DFT results

formula  space group  system  functional  calculated direct band gap [eV]  observed
ordered Mg0.5Zn0.5O  P-4m2  biaxial ε∥ = -1.5%, (001) plane  hybrid DFT (HSE06)  3.423  Mg0.5Zn0.5O (alloy, P63mc): band gap 4.5 eV (film)
calcium nitride  P63/mmc  -  LC-ωPBE  7.320  Ca3N2 (α, anti-bixbyite, Ia-3): band gap 1.55 eV
zinc-blende beryllium selenide  F-43m  +1% biaxial (001) strain at constant perpendicular cell length  DSH+SOC  5.635  unstrained BeSe (zincblende, F-43m): smallest direct gap 5.5 eV (direct gap at zone centre)
Sn2O3  C2/m  -2% biaxial strain in the (001) plane  GW (G0W0 from PBEsol)  2.757  -
LiCd2GaS4  I-42m  -  hybrid DFT (HSE06)  3.073  -
ordered AlP0.75Sb0.25  Amm2  -1.2% uniaxial strain parallel to [100]  B3PW91  1.496  -
AlAs2In3P2  P3m1  -4.5% uniaxial strain parallel to [1-100]  RS-DDH+SOC  0.775  -
Mg6CdZnO8  P4/mmm  -  DD-r2SCANH  6.591  -
AgGa5Te8  P-42m  -  ωB97X  5.197  -
InSiTe3  P-31m  +2.4% biaxial strain in the (0001) plane  TASK  1.365  -
Cd2MgO3  P-3m1  biaxial ε∥ = -1.5%, (0001) plane  M08-HX  5.392  -
CaAlNO  Pmc21  -  hybrid DFT (HSE06)  3.581  -
Ga6PSb5  Pmm2  -  HISS  0.995  -
Be4S7SeZn4  P3m1  -  TASK  4.649  -
Mg6O7Zn  R-3m  at a pressure of 4 GPa  hybrid DFT (HSE06)  5.582  -
tungstenite (tungsten disulfide)  P63/mmc  -  rVV10  1.698  smallest direct gap 1.97 eV (spectroscopic ellipsometry)